DFT (PBEsol) run on wurtzite gallium nitride, -1.5% biaxial strain in the (0001) plane finished: theoretical Eg (direct) = 1.954 eV; vs observed: unstrained GaN (P63mc): band gap 3.4 eV (bulk)
PET-MAD-S 1.6 (machine-learned potential) run on YHf2Zr in Pmm2, +3.6% uniaxial strain along [001], other dimensions held finished: energy difference ΔE with respect to the unstrained lattice = 12.09 meV/atom, σ (uniaxial, tension positive) = 4.165 GPa
DFT-LDA run on CaHfCo5Ni5 in Cmm2 finished: net spin moment = 0.6 μ_B/atom
PBE0@PBE run on NbOBrI, two-dimensional crystal finished: conduction band minimum below the vacuum level = 3.9 eV
DFT (PBE) run on CsCuI3 in P63/mmc finished: heat of formation = -0.8 eV atom⁻¹
DFT (PBE) run on SbAlO3 in R3m finished: theoretical band-gap energy = 3.0 eV
r2SCAN meta-GGA run on NbP (niobium phosphide) in F-43m (remark: doubtful: it includes the strain energy of another functional's geometry) finished: ΔE (vs. I41md phase) = 909.1 meV/atom
GFN1-xTB (tight binding) run on GaAlP2 in P3m1, +2% uniaxial strain along [1-100] finished: mean atomic volume = 22 Å³/atom
non-SCC DFTB (tight binding) run on SiO2 in Pna21, -3% biaxial strain in the (001) plane finished: energy difference ΔE with respect to the unstrained lattice = 4.197 meV/atom, average in-plane normal stress (+ tensile, − compressive) = -1.644 GPa
DFT (PBE) run on Zr6CO in P312 finished: N(E) within ~0.2 eV of EF = 0.708 states/eV per atom
PBE+D3(BJ) run on NdOI in P4/nmm, at 8 GPa finished: change in cell volume = -17.10 %
PET-MAD-S 1.6+D3(BJ) (machine-learned potential) run on Rb2CsScF6 in I4/m, +1.2% biaxial strain in the (110) plane finished: mean atomic volume = 20 Å³/atom
SevenNet-l3i5 (machine-learned potential) run on HgZnS2 in Cm, +1.5% biaxial strain in the (010) plane, other dimensions held finished: energy difference ΔE with respect to the unstrained lattice = 4.124 meV/atom, average in-plane normal stress (+ tensile, − compressive) = 1.819 GPa
DFT (PBEsol) run on InGa7P5As3 in Cm (remark: doubtful: it includes the strain energy of another functional's geometry) finished: heat of formation = -0.3 eV atom⁻¹
r2SCAN meta-GGA run on InGa2As3 in Imm2, +1% biaxial strain in the (010) plane finished: theoretical Eg (direct) = 0.416 eV
MACE-MPA-0 (machine-learned potential) run on KRbSeBr6 in P4/nmm finished: heat of formation = -1.1 eV atom⁻¹
DFT (PBEsol) run on B2 HfRu in Pm-3m finished: bulk modulus B0 = 217 GPa
DFT (PBEsol) run on zinc-blende aluminum arsenide in F-43m finished: average electronic part of the relative permittivity = 9.547; vs observed: electronic permittivity 8.16
rev-vdW-DF2 run on NbPtP2F2 in P3m1, at 1.5 GPa finished: a = 3.261 angstrom, c-axis lattice parameter = 10.60 angstrom, density ρ = 6.598 g cm⁻³, mean nearest-neighbor separation = 2.317 angstrom, average Nb-site bond length (6 nearest neighbors) = 2.364 angstrom
DFT (PBE) run on Y3Sc4AlN8 in Pm finished: heat of formation = -1.6 eV atom⁻¹
DFT (PBE) run on Ca3Co2Zn2P4 in P-3m1 finished: a = 3.903 angstrom, c-axis lattice parameter = 15.35 angstrom
DFT (PBE) run on GaAl in C2/m (remark: doubtful: the k-mesh, or the interpolation on it, may be too coarse) finished: N(E) within ~0.2 eV of EF = 0.380 states/eV per atom
rSCAN run on Mo3Al in Immm, +1.5% shear strain between [010] and [001] finished: theoretical band-gap energy = 0.0 eV; vs observed: unstrained Mo3Al (Pm-3n): band gap 0 eV (a metal, no gap)
SevenNet-l3i5 (machine-learned potential) run on Ge2SeTe in Cm, +1% biaxial strain in the (010) plane finished: mean atomic volume = 26 Å³/atom